Simulation summary

HSE06 predicts that ordered TiTa0.5Nb0.5Cu4 [C2/m, No. 12] (under biaxial strain of +1% in the (010) plane) has a volume of 13.6 Å³/atom.

HSE06 predicts that Ca3GeO [Imma, No. 74] has a volume of 21.0 Å³/atom. As measured, Ca3GeO (Pm-3m) has a volume of 21.14 Å³/atom (diffraction).

rigid-ion Morse (force field) gives TiGeO4 [Cmmm] a volume of 9.9 Å³/atom.

PBEsol predicts that ordered Mg0.4Cd0.6S0.8Se0.2 [Imm2, No. 44] (under biaxial strain of -0.75% in the (001) plane) has a volume of 24.4 Å³/atom.

MS-PBEl predicts that BiInTi6 [P-6m2, No. 187] has a volume of 18.3 Å³/atom.

r2SCAN+SOC gives Ru3Sb2Ti2 [R3m, No. 160] a volume of 16.8 Å³/atom.

LDA gives F [Cmce] (at 2 GPa) a volume of 10.3 Å³/atom.

optB88-vdW gives Cd2MgSrZn2 [P-3m1, No. 164] a volume of 23.5 Å³/atom.

PBEsol predicts that ordered Ba0.5Sr0.5O2 [Cmmm, No. 65] (under biaxial strain of -1% in the (100) plane) has a volume of 14.8 Å³/atom.

HSE12s+SOC gives WSO2 [Cmmm] a volume of 17.8 Å³/atom.

PBEsol+D3(BJ) gives Cd2HgSeTe2 [Imm2] a volume of 31.5 Å³/atom.

r2SCAN gives AgNb5 [Cmmm, No. 65] (uniaxial [100] strain of +3%) a volume of 18.0 Å³/atom.

PET-OMAD-S+D3(BJ) (machine-learned potential) gives HSe2Ta [R3m, No. 160] a volume of 15.5 Å³/atom.

r2SCAN predicts that CdHg5S4Te2 [P3m1, No. 156] (uniaxial [11-20] strain of +2%) has a volume of 29.0 Å³/atom.

LDA predicts that MoSi8TaW2 [Cmmm, No. 65] has a volume of 13.4 Å³/atom.

mBEEF predicts that Ca2Sn4Se5S [Cmmm] has a volume of 26.8 Å³/atom.

r2SCAN predicts that As2GaIn5Sb4 [C2, No. 5] (under biaxial strain of +3% in the (001) plane) has a volume of 32.9 Å³/atom.

HSE06 gives Au2InZr3 [P4/mmm, No. 123] a volume of 20.3 Å³/atom.

HSE06 predicts that ordered Mg0.75Zn0.25O [Pm-3m, No. 221] (under 5 GPa) has a volume of 9.2 Å³/atom.

AM05 predicts that Ti2IrSi2 [Immm] has a volume of 14.5 Å³/atom.

PBEsol predicts that HfNi2B2 [Fmmm] has a volume of 10.0 Å³/atom.

HSE06 gives Fe3N2 [I4/mmm, No. 139] (uniaxial [100] strain of -0.75%) (remark: not the ground state) a volume of 10.4 Å³/atom.

LDA predicts that Ti4Si3Ge [Cm] has a volume of 14.4 Å³/atom.

PBEsol gives FeNbP [F-43m, No. 216] a volume of 13.9 Å³/atom.

r2SCAN predicts that CN2Ta3Ti3 [P3m1, No. 156] has a volume of 13.0 Å³/atom.

PBEsol predicts that Cs3RbAu2Sb2 [Pm] has a volume of 39.4 Å³/atom.

AM05 predicts that Al2ZnZr3 [P4/mmm, No. 123] has a volume of 18.4 Å³/atom.

PET-OMat-S (machine-learned potential) gives ClCs2I5Pb [I4mm, No. 107] a volume of 47.1 Å³/atom.

rVV10 gives MgNb2O2F8 [C2/m] a volume of 15.9 Å³/atom.

r2SCAN predicts that InLaSc2Te2 [P4mm, No. 99] has a volume of 27.9 Å³/atom.

HISS gives Al3N2P [P3m1, No. 156] a volume of 13.1 Å³/atom.

PET-OMat-S (machine-learned potential) predicts that Be2Se2TeZn [I-4m2, No. 119] has a volume of 21.2 Å³/atom.